| Compound | Space group | Method | Volume [A^3/atom] | measured |
|---|---|---|---|---|
| CuTeCl | P4_122 | r2SCAN+rVV10 | 25.4 | - |
| Ni3V2O8 | R-3m | r2SCAN+rVV10 | 10.4 | Ni3V2O8 (Cmce): volume = 10.70 Å³/atom (diffraction) |
| RbAgMn3Se4 | P2 | r2SCAN+rVV10 | 27.8 | - |
| Li3TlI4 | I-42m | DFT-PBE | 39.2 | - |
| La3CrAs5 | P6_3/mcm | DFT-PBE | 23.0 | - |
| AcVO4 | I4_1/amd | DFT-r2SCAN | 16.3 | - |
| LaNiIr3Be4 | P4/mmm | DFT-r2SCAN | 13.2 | - |
| RbMnO2 | P2_1/m | r2SCAN+U+rVV10 | 15.3 | - |